Within r²SCAN, Y3IrO6 in R-3, no. 148 is found to have a cohesive energy including spin-orbit coupling of 6.62 eV per atom.
Within r²SCAN, Sr3W2O9 in C2/c, no. 15 is found to have a one-dimensional r.m.s. amplitude of vibration of strontium atoms at 298 K of 0.093 Å, a one-dimensional r.m.s. amplitude of vibration of tungsten atoms at 298 K of 0.063 Å and a one-dimensional r.m.s. amplitude of vibration of oxygen atoms at 298 K of 0.100 Å.
Within r²SCAN, YMoN3 in Cmcm, no. 63 (remark: without LO-TO splitting) is found to have a highest-frequency Γ mode without LO–TO splitting of 940 cm^-1.
Ca2HfO4 in Pbam, no. 55 was studied in r²SCAN (remark: without LO-TO splitting), where its highest-frequency Γ mode without LO–TO splitting equals 665 cm^-1.
Within r²SCAN+U, CeH2CP2O6 in C2/m is found to have a mean Ce on-site force constant of 271 N/m, a mean H on-site force constant of 216 N/m, a mean C on-site force constant of 692 N/m, a mean P on-site force constant of 897 N/m and a mean O on-site force constant of 315 N/m.
Within r²SCAN+rVV10, chalcopyrite In0.5Al0.5As in I-42d, no. 122 is found to have an average phonon frequency of the In atoms of 123 cm^-1, an average phonon frequency of the Al atoms of 300 cm^-1 and an average phonon frequency of the As atoms of 176 cm^-1.
NiPdSi2 in P2_1/m, no. 11 (for T = 300 K) was studied in r²SCAN (remark: metallic, and in good metals electrons carry most of the heat; the lattice part leaves out scattering by electrons, so may be too high), where its electronic contribution to the thermal conductivity at room temperature (Wiedemann–Franz law) equals 47 W/mK, its lattice thermal conductivity along the a axis equals 6.3 W/mK, its κL,b equals 5.5 W/mK and its κL along c equals 6.4 W/mK.
KNd(SO4)2 in P-1, no. 2 was studied in r²SCAN (remark: 4f levels left out), where its calculated smallest direct gap equals 6.33 eV.
Within r²SCAN, In7GeIrO8 in F-43m, no. 216 is found to have a maximum e33 over all directions of 0.55 C m⁻², an effective d33 along the optimum direction of 7.0 pC/N, a largest piezoelectric shear constant d of 12.1 pC/N, a magnitude of dh of 0.0 pC/N, a highest longitudinal piezoelectric coefficient g of 46.0 mV m/N and a highest electromechanical coupling constant K² (thickness mode) of 1.1 %.
marcasite-type NaO2 was studied in r²SCAN, where its atomic volume equals 13.2 Å^3/atom. As measured, NaO2 (Pnnm) has a volume of 13.53 Å³/atom (diffraction).
KHgF3 in Pm-3m, no. 221 was studied in r²SCAN + spin-orbit coupling (remark: The undoped crystal's own electrons and holes change the coefficient by 10 μV/K or more up to 10¹⁸ per cm³ at 900 K, and the second set's often at heavier doping and lower temperature too. Those values hang on the gap, and on giving electrons and holes the same relaxation time. r2SCAN usually makes a gap too narrow. HSE06 gives these bands a gap of 2.16 eV), where its equilibrium electron-hole pair density of the undoped crystal at 600 K equals 1e+16 cm⁻³ and its equilibrium electron-hole pair density of the undoped crystal at 900 K equals 3.8e+17 cm⁻³.
Within PBEsol + spin-orbit coupling, Hf6NiGa2 in P-62m, no. 189 is found to have a resistivity ρa at room temperature of 200 micro-ohm cm and an electrical resistivity along the c axis at room temperature of 40 micro-ohm cm.
Within r²SCAN, pyrite-type GeN2 in Pa-3, no. 205 (for T = 300 K) is found to have a frequency below which phonons contribute 50% of κL of 108 cm^-1 and a frequency below which phonons contribute 90% of κL of 261 cm^-1.
Within r²SCAN, BiGeF7 in P2_1, no. 4 is found to have a 11 component of the elastic stiffness tensor in Voigt notation of 53.9 GPa, a 12 component of the elastic stiffness tensor in Voigt notation of 30.2 GPa, a 13 component of the elastic stiffness tensor in Voigt notation of 32.1 GPa, a 22 component of the elastic stiffness tensor in Voigt notation of 55.1 GPa, a 23 component of the elastic stiffness tensor in Voigt notation of 19.5 GPa and a 33 component of the elastic stiffness tensor in Voigt notation of 128 GPa.
Within r²SCAN, low-temperature Ru2Ge3 is found to have an average phonon frequency of the Ru atoms of 203 cm^-1 and an average phonon frequency of the Ge atoms of 187 cm^-1.
Within r²SCAN+rVV10, ZnGa2Te4 in I-42m is found to have a root-mean-square displacement of zinc along the c axis at 298 K of 0.121 Å, an rms displacement of Zn perpendicular to c at 298 K of 0.127 Å, a root-mean-square displacement of gallium along the c axis at 298 K of 0.114 Å, an rms displacement of Ga perpendicular to c at 298 K of 0.109 Å, a root-mean-square displacement of tellurium along the c axis at 298 K of 0.105 Å and an rms displacement of Te perpendicular to c at 298 K of 0.109 Å.
Within r²SCAN+rVV10, gamma-InSe in R3m, no. 160 is found to have a mean In on-site force constant of 128 N/m and a mean Se on-site force constant of 112 N/m.
Ga2V2O7 in C2/c, no. 15 (for T = 600 K) was studied in r²SCAN+U, where its a-axis κph within one 100 nm crystallite equals 2.1 W/mK, its b-axis κph within one 100 nm crystallite equals 1.9 W/mK and its c-axis lattice thermal conductivity of a single 100 nm grain equals 2.1 W/mK.
Within r²SCAN, Cu3VSeS3 in R3m, no. 160 (remark: signs depend on the cell's orientation) is found to have an ionic part of the EO coefficient r13 of -0.02 pm/V, an ionic part of the EO coefficient r51 of -0.18 pm/V, an ionic part of the EO coefficient r33 of 0.22 pm/V and an ionic part of the EO coefficient r22 of -0.13 pm/V.
Within r²SCAN, superfluorous phase B (Mg10Si3O14F4) is found to have a maximum phonon frequency of 1016 cm^-1, a highest zone-center longitudinal optical phonon frequency of 1005 cm^-1, a ⟨ωph⟩ of 438 cm^-1, a TD derived from the average phonon frequency of 840 K, a largest phonon band gap of 49 cm^-1 and a zero-point energy of 81.4 meV atom⁻¹.
Fe3F8·2H2O in P-1 was studied in r²SCAN+U, where its mean Fe on-site force constant equals 283 N/m, its mean O on-site force constant equals 597 N/m, its mean H on-site force constant equals 280 N/m and its mean F on-site force constant equals 118 N/m.
Within HSE06 + spin-orbit coupling, CB electrons in Zn3GaB6PO12 in R3m, no. 160 is found to have a thermoelectric power at room temperature and a carrier density of 1e+18 cm⁻³ of -423 μV/K, a thermoelectric power at room temperature and a carrier density of 1e+19 cm⁻³ of -232 μV/K, a thermoelectric power at room temperature and a carrier density of 1e+20 cm⁻³ of -81 μV/K and a thermoelectric power at room temperature and a carrier density of 1e+21 cm⁻³ of -33 μV/K.
Valence-band holes in Ba2MgSi2O7 in C2/c, no. 15 was studied in HSE06 + spin-orbit coupling, where its thermoelectric power at 900 K and a carrier density of 1e+18 cm⁻³ equals 822 μV/K, its thermoelectric power at 900 K and a carrier density of 1e+19 cm⁻³ equals 623 μV/K, its thermoelectric power at 900 K and a carrier density of 1e+20 cm⁻³ equals 425 μV/K and its thermoelectric power at 900 K and a carrier density of 1e+21 cm⁻³ equals 229 μV/K.
Within HSE06 + spin-orbit coupling, valence-band holes in β-ZrSi in Cmcm, no. 63 is found to have a thermoelectric power at 600 K and a carrier density of 1e+18 cm⁻³ of -21 μV/K, a thermoelectric power at 600 K and a carrier density of 1e+19 cm⁻³ of -21 μV/K, a thermoelectric power at 600 K and a carrier density of 1e+20 cm⁻³ of -21 μV/K and a thermoelectric power at 600 K and a carrier density of 1e+21 cm⁻³ of -21 μV/K.